Computed values

NbSiSb in P4/nmm; MS-B86bl; density of states within about 0.4 eV of the Fermi level: 0.212 states/eV per atom
InGa4PSb4(11-20) surface in R3m, no. 160, thickness t = 8.6 Å; v2-sregTM; ionization potential: 4.81 eV
Ca2SeTe in P4/mmm, no. 123, neutral Te-on-Se antisite (TeSe), cell size N_atoms = 32; DD-RSH-CAM; calculated widest gap near the Fermi level: 2.958 eV; calculated gap between filled and empty levels: 2.958 eV
In3AlSb4 in C2/m, (100) surface, 7.0 Å film; LDA; calculated band gap: 0.00 eV
Ag2Cu in P4/nmm, no. 129, substitutional Pt impurity at the Ag site (PtAg) (13-fold site), 1 in every 16 substituted; PET-OMAD-S (machine-learned potential); substitution energy: -0.37 eV
NiGe2 in Fm-3m, (111) surface, 13.1 Å film; r2SCAN; mean distance to the nearest neighbour: 2.435 Å; distance between the film's outermost nuclei: 11.32 Å; shortest distance between two atoms: 2.410 Å
BaCaCuO3(100) surface in C2/m, no. 12, thickness t = 18.6 Å; r2SCAN (remark: doubtful); work function: 1.87 eV
Hf4NbC5 in I4/m, no. 87, substitutional Mo impurity at the Nb site (MoNb), 1 in every 4 substituted; HISS; density of states within about 0.4 eV of the Fermi level: 0.171 states/eV per atom
Ag2NiGaF8(010) surface in Cmmm, no. 65, thickness t = 7.4 Å; r2SCAN+rVV10 (remark: doubtful: it includes the strain energy of another functional's geometry); surface energy: 0.29 J/m²
RuB in Immm, (100) surface, 7.2 Å film; r2SCAN; density of states within about 0.2 eV of the Fermi level: 0.581 states/eV per atom
Hf4AuGeN2 in P-6m2, Ga substituting for Au, 1 in 4; r2SCAN (remark: doubtful); density of states within about 0.4 eV of the Fermi level: 0.356 states/eV per atom
Ge2SSe in P3m1, no. 156; LDA; calculated widest gap near the Fermi level: 0.286 eV; calculated gap between filled and empty levels: 0.286 eV [lab value: Ge2SSe (alloy, Pnma): band gap 1.38 eV (polarised absorption and photoreflectance)]
As2OS2 in P1, sheet, 1 layer; r2SCAN+D3(BJ); ionization potential: 5.81 eV
BeZnSeTe in P3m1; GW (G₀W₀@r2SCAN); calculated band gap: 2.75 eV
TiTa2WN4 in P3m1, no. 156; HSE06; formation energy: -1.12 eV per atom
In2Ga5P6As in P1, no. 1, substitutional Al impurity at the In site (AlIn) (next to 2 As and 2 P), 1 in every 4 substituted; r2SCAN+rVV10; calculated widest gap near the Fermi level: 1.718 eV; calculated gap between filled and empty levels: 1.718 eV
bcc Fe(110) surface in Im-3m, no. 229, thickness t = 11.8 Å; LDA; density of states within about 0.2 eV of the Fermi level: 1.118 states/eV per atom; spin polarisation near the Fermi level: 24.49 %; largest spin moment on one atom: 2.220 μB; magnetocrystalline anisotropy (positive for an easy axis): 0.066 meV/atom; magnetocrystalline anisotropy per area of the film (positive for an easy axis): 1.179 mJ/m²; orbital moment of the most magnetic element: 0.044 μB
Nb3B2 in P4/mbm, no. 127, substitutional Ga impurity at the B site (GaB), 1 in every 12 substituted; r2SCAN; substitution energy: 1.74 eV
Pb2HgSnTe4 in P2/m, no. 10; r2SCAN-L; density of states within about 0.4 eV of the Fermi level: 0.300 states/eV per atom
NiCuF6(11-20) surface in R-3, no. 148, thickness t = 12.2 Å; r2SCAN+rVV10 (remark: doubtful: the run may have ended in a false, metastable or unconverged electronic or spin state); electron affinity: 9.02 eV
MgGa2Te4 in I-42m, no. 121; MACE-MPA-0 (machine-learned potential); bulk modulus: 30 GPa
Au3In4 in I-43d, no. 220, neutral In vacancy (VIn), 28-atom host supercell, Au-rich regime; rMS-RPBEl (remark: doubtful: it includes the strain energy of another functional's geometry); formation energy: 0.41 eV
CrRh5 in Amm2, no. 38; SevenNet-0 (machine-learned potential); volume: 14.0 Å³ per atom
PdCu6Zn in P-6m2, Pt substituting for Pd, 1 in 6; PET-OMat-S (machine-learned potential); substitution energy: -0.18 eV